compound & space group & case & measured & method & remark & top zone-centre optical mode [cm-1] \\
\hline
KP3 & I4/mcm & - & - & PBEsol & without LO-TO splitting & 777 \\
AlRu2Nb & Fm-3m & uniaxial strain ε = +1.6% along [001] & - & HSE06 & without LO-TO splitting & 312 \\
Ni2AuAl & P4/mmm & on the lattice of Ni2AuGa & - & PBEsol & without LO-TO splitting & 275 \\
Ge2ZnS2Te & P3m1 & - & - & PBEsol & without LO-TO splitting & 266 \\
SnZnCu2Se2Te2 & Fmm2 & - & - & PBEsol & without LO-TO splitting & 205 \\
HfGeTe & P4/nmm & - & - & HSE06 & without LO-TO splitting & 215 \\
TiHfZnMgN4 & P2/m & (001) biaxial strain, ε∥ = +2.4%, ε⊥ = 0 & - & PBEsol & without LO-TO splitting & 653 \\
half-Heusler IrNbGe & - & - & - & LDA & without LO-TO splitting & 224 \\
TiSnGe2Te2 & P4mm & uniaxial [001] strain of +2.4%, laterally clamped & - & LDA & without LO-TO splitting & 206 \\
GaAs & - & uniaxial [111] strain of +3.6%, laterally clamped & unstrained GaAs (F-43m): highest zone-centre phonon 267.5 cm⁻¹ (zone-centre TO phonon) & PBEsol & without LO-TO splitting & 255 \\
BiGaO2S & P4mm & - & - & BEEF-vdW & without LO-TO splitting & 477 \\
SnNiCu & P42/mmc & - & - & PBEsol & without LO-TO splitting & 282 \\
LaZnGa & P4/nmm & - & - & HISS & without LO-TO splitting & 185 \\
AgSb3S6 & P-1 & lattice fixed to that of AgBi3S6 & - & PET-OMAD-S (machine-learned potential) & without LO-TO splitting & 296 \\
PdPtMg2 & P4/mmm & - & - & PET-OMat-S (machine-learned potential) & without LO-TO splitting & 309 \\
ordered Mg0.25Cd0.75Te & Amm2 & - & - & PBEsol & without LO-TO splitting & 250 \\
InZn2Hf3 & P4/mmm & - & - & MACE-MPA-0 (machine-learned potential) & without LO-TO splitting & 178 \\
SrSi2-type BaSi2 & - & +2.4% isotropic strain within the (001) plane & BaSi2 (orthorhombic, Pnma): highest zone-centre phonon 486 cm⁻¹ (film, Raman microscopy) & vdW-DF-C09 & without LO-TO splitting & 362 \\
SnZrBa2O6 & Fm-3m & - & - & PBEsol & without LO-TO splitting & 771 \\
1T-PtS2 & - & applied [1-100]–[0001] shear of +1.12% & PtS2 (P-3m1): highest zone-centre phonon 343 cm⁻¹ (film, Raman) & GFN1-xTB (tight binding) & doubtful: it relaxed to a cell whose proportions differ from the given one's by over 8%; without LO-TO splitting & 325 \\
InRb3I4 & Cmmm & - & - & PET-OMat-S (machine-learned potential) & without LO-TO splitting & 80 \\
CuAu & I41/amd & - & - & EAM (force field) & without LO-TO splitting & 179 \\
TaAs & I41md & applied [001]–[110] shear of +4.5% & unstrained TaAs (non-centrosymmetric body-centred tetragonal, I41md): highest zone-centre phonon 260.9 cm⁻¹ (single crystal, 300 K, polarized Raman scattering) & PBEsol & without LO-TO splitting & 266 \\
α-quartz SiO2 & P3221 & - & highest zone-centre phonon 1157 cm⁻¹ (1.5 K, infrared reflectivity fit) & HSE06 & without LO-TO splitting & 1182 \\